Computed values

[mBEEF] Bi₂Ni₂LaMg (P3̄m1): formation energy from the elements = -0.48 eV per atom
[LDA] NiCoPdSi₆ (Imm2) (remark: doubtful: it includes the strain energy of another functional's geometry): formation energy from the elements = -0.47 eV per atom
[PBEsol] YScTl2S4 (P2/m): formation energy from the elements = -1.45 eV per atom
[LDA] TaMo (C2/m) (remark: doubtful: it includes the strain energy of another functional's geometry): formation energy from the elements = -0.14 eV per atom
[TPSS] ScTiSnN (P-3m1) (remark: doubtful: it includes the strain energy of another functional's geometry): formation energy from the elements = -1.25 eV per atom
[LDA] RuCaN₃ (Cmcm) (remark: doubtful: it includes the strain energy of another functional's geometry): formation energy from the elements = -0.47 eV per atom
[r2SCAN] PtMo₃S₄Te₄ (R3m): formation energy from the elements = -0.54 eV per atom
[r2SCAN] GaPdCr₆ (Pm3̄): formation energy from the elements = 0.30 eV per atom
[PET-OMat-S (machine-learned potential)] AuCoVNb₅ (Pmm2): formation energy from the elements = -0.02 eV per atom
[HSE06] iodide of Millon's base (Hg₂NI): formation energy from the elements = 0.22 eV per atom
[MACE-MPA-0 (machine-learned potential)] Al₃BAs₃Sb (Amm2): formation energy from the elements = -0.18 eV per atom
[PBEsol+D3(BJ)] ordered In₀.₅Ga₀.₂₅Al₀.₂₅N (P3m1) (remark: doubtful: it includes the strain energy of another functional's geometry): formation energy from the elements = -0.47 eV per atom
[mBEEF] Ir₄RuCr₄ (Imm2) (remark: doubtful: it includes the strain energy of another functional's geometry): formation energy from the elements = 0.07 eV per atom
[AM05] InNi₂Co (I4̄m2) (remark: doubtful: it includes the strain energy of another functional's geometry): formation energy from the elements = 0.10 eV per atom
[PBEsol+D3(BJ)] ordered Cs₁.₅Rb₀.₅KAs (P3m1) (remark: doubtful: it includes the strain energy of another functional's geometry): formation energy from the elements = -0.35 eV per atom
[r2SCAN] Pt3AuBi8 (R-3): formation energy from the elements = -0.20 eV per atom
[HSE06] La2Ru3CoGa4 (P-4m2): formation energy from the elements = -0.47 eV per atom
[r2SCAN] Cd₃PbS₄ (Cm): formation energy from the elements = -0.69 eV per atom
[PBEsol] SnLiNO (Pmmn): formation energy from the elements = -1.05 eV per atom
[r2SCAN] Al₉Cu₄Pt₂ (P3̄m1): formation energy from the elements = -0.51 eV per atom
[PBEsol] layered perovskite calcium pyroniobate (P2₁): formation energy from the elements = -3.01 eV per atom [experiment: formation enthalpy = -3346 kJ/mol, or -3.153 eV/atom (298.15 K)]
[rSCAN] CsKNb2O6 (Amm2) (remark: doubtful: it includes the strain energy of another functional's geometry): formation energy from the elements = -2.69 eV per atom
[SevenNet-l3i5 (machine-learned potential)] IrVTa₅Sb (Pmm2): formation energy from the elements = -0.23 eV per atom
[r2SCAN] FeAu3F7 (Cmmm): formation energy from the elements = -1.33 eV per atom
[rSCAN] MgTiO3 (R32), R32 order with 12% unlike pairs (remark: doubtful: it includes the strain energy of another functional's geometry): formation energy from the elements = -3.10 eV per atom [experiment: MgTiO3 (geikielite, R-3): formation enthalpy = -375.8 kcal/mol]
[PBEsol+D3(BJ)] BiTe2Br4 (P-1) (remark: doubtful: it includes the strain energy of another functional's geometry): formation energy from the elements = -0.63 eV per atom
[PET-OMat-S (machine-learned potential)] Pt₃Pd₄ (Imm2): formation energy from the elements = -0.03 eV per atom
[r2SCAN] Fe₃Re₅ (Cmmm): formation energy from the elements = 0.29 eV per atom
[r2SCAN] TlAl₇Ir₂Ba₂ (P2/m): formation energy from the elements = -0.46 eV per atom
[HSE06] AgPt₄Ba (F4̄3m): formation energy from the elements = -0.46 eV per atom
[PBEsol] Bi₂MnSr₃O₉ (P3̄m1): formation energy from the elements = -1.94 eV per atom
[r2SCAN] B2Al6N4Sb3As (Cm) (remark: doubtful: it includes the strain energy of another functional's geometry): formation energy from the elements = -0.12 eV per atom